Calculated properties

Crystal, Symmetry, Case, Functional, Remark, Result, lab value
PtCoNi6, #123, -, WC, -, magnetic moment per atom 0.72 Bohr magnetons per atom, -
Cd2ZnSe3, P3m1, -1.5% biaxial strain in the (11-20) plane, PET-OMAD-S (machine-learned potential), -, total energy per atom referenced to zero strain 2.791 meV per atom; mean in-plane normal stress in the tension-positive convention -1.132 GPa, -
Sr2ZrTiO6, #225, -, HSE06 hybrid DFT, -, computed lowest direct band-gap energy E_dir 4.013 eV, -
KNb4O5F, #123, [100]–[001] shear strain: +5.4%, DFT-LDA, -, DOS within ~0.4 eV of EF 0.246 states/eV per atom, -
Pb2ZrHfO6, #8, -, DFT (PBE), -, "lowest q = 0 optical phonon frequency ν_opt (minus sign if imaginary) 30.42 cm-1; orientationally averaged electronic relative permittivity εr,∞ 5.820; n∞ (orientational average) 2.412", -
chalcopyrite CuInSe2, I-42d, -, rSCAN, doubtful: it includes the strain energy of another functional's geometry, E_f -0.55 eV per atom, "formation enthalpy -200 kJ/mol, or -0.52 eV/atom"
Zn2SnGeO6, R3, -, DFT (PBEsol), doubtful: it includes the strain energy of another functional's geometry, E_f -1.63 eV per atom, -
InGa2Al2N5, #8, "+2.4% strain along [001], no Poisson relaxation", DFT (PBEsol), -, ⟨dNN⟩ 1.941 angstrom; shortest bond length from In to its first coordination sphere 2.133 angstrom; largest In–ligand distance in the first coordination shell 2.158 angstrom, -
B2 RuAl, Pm-3m, -, DFT (PBE), -, unit cell dimension a 3.003 angstrom; ρ_calc 7.850 g/cm^3; ⟨dNN⟩ 2.601 angstrom, "a = 2.992 Å (quoted from Fleischer et al.), density 7.87 g/cm³ (CsCl type (B2), theoretical density)"
Sn2GeSiO8, #1, -, HSE06 hybrid DFT, doubtful: it includes the strain energy of another functional's geometry, total energy with respect to the P2/m-ordered phase -12.70 meV per atom, -
Gd2EuO3, #44, "+4.5% strain along [100], no Poisson relaxation", DFT (PBE), -, magnetic moment per atom 0.00 Bohr magnetons per atom, -
AlGaSnO5, #10, -, DFT (PBE), -, ρ_calc 5.241 g/cm^3; ⟨dNN⟩ 1.913 angstrom; unit cell dimension a 10.67 angstrom; lattice constant b 3.106 angstrom; lattice constant c 11.41 angstrom; cell angle beta (conventional cell) 98.05 degrees, -
tetragonal hafnium dioxide, -, -, revTPSS, without LO-TO splitting, highest-frequency Γ mode without LO–TO splitting 667 cm-1, HfO2 (P21/c): highest zone-centre phonon 773 cm⁻¹ (Raman scattering)
shcherbinaite (vanadia), -, -, r2SCAN+D3(BJ)-ATM, -, "lowest q = 0 optical phonon frequency ν_opt (minus sign if imaginary) 64.35 cm-1; orientationally averaged electronic relative permittivity εr,∞ 5.135; n∞ (orientational average) 2.266", "electronic permittivity 4, refractive index 2.42"
TaNbP2, #8, +1.6% isotropic strain within the (010) plane, DFT (PBEsol), -, volume per atom 15.8 Å³ per atom, -
GeSi2, Imma, at 3 GPa, PET-OMAD-S (machine-learned potential), -, volume per atom 20.1 Å³ per atom, -
SnSe, Pnma, -, DFT (PBEsol), -, volume per atom 25.7 Å³ per atom, SnSe (Fm-3m): volume 27.27 Å³/atom (diffraction)
Hf3ZrO8, #115, -, PET-MAD-S 1.6+D3(BJ) (machine-learned potential), -, volume per atom 11.1 Å³ per atom, -
zinc-blende lead(II) selenide, -, -, DFT-LDA, -, volume per atom 38.1 Å³ per atom, "PbSe (Fm-3m): volume 28.67 Å³/atom (298 K, diffraction)"
SnSiO4, #109, +1.2% isotropic strain within the (001) plane, r2SCAN meta-GGA, -, mh* (harmonic average over directions) 1.470 m₀; total energy per atom referenced to zero strain 2.785 meV per atom; mean in-plane normal stress in the tension-positive convention 4.120 GPa, -
WC-type vanadium monocarbide, -, -, DFT (PBEsol), -, volume per atom 9.0 Å³ per atom, VC (Fm-3m): volume 9.14 Å³/atom (diffraction)
HfSeTe, -, "sheet, both in-plane lattice constants changed by +3%", WC, -, ionization potential (IP) 4.82 eV, -
LiNiO2 (lithium nickelate), #12, +1.5% isotropic strain within the (100) plane, DFT (PBE), -, magnetic moment per atom 0.25 Bohr magnetons per atom, -
Mg2SSe, #156, -, CHGNet 0.3.0 (machine-learned potential), -, volume per atom 25.1 Å³ per atom, -
KAgWCl6, #216, -, SevenNet-0 (machine-learned potential), -, E_f -1.06 eV per atom, -
MoVTe2Se2, P3m1, +1.5% biaxial strain in the (0001) plane, r2SCAN+rVV10, -, computed band gap Eg 0.00 eV, -
CaHfAs2, R-3m, -1% biaxial strain in the (0001) plane, DFT (PBEsol), -, strain along the (0001) plane normal 0.861 %, -
Ge3C5, P-43m, -, DFT (PBEsol), -, E_f 0.68 eV per atom, -
TaW4Ru3, Cmmm, on the lattice of TaW4Mo3, r2SCAN meta-GGA, -, DOS within ~0.2 eV of EF 1.159 states/eV per atom, -
fct iron platinum, -, -, SevenNet-0 (machine-learned potential), -, B0 182 GPa, "FePt (L1_0 tetragonal, P4/mmm): bulk modulus 231 GPa (300 K, high-pressure synchrotron powder XRD)"
NbCl2Br2, #8, -, PBE+D3(BJ), doubtful, mh* (harmonic average over directions) 8.486 m₀, -
WRe2SnTe8, #6, P = 2 GPa, PBE+D3(BJ), -, DOS within ~0.4 eV of EF 0.582 states/eV per atom, -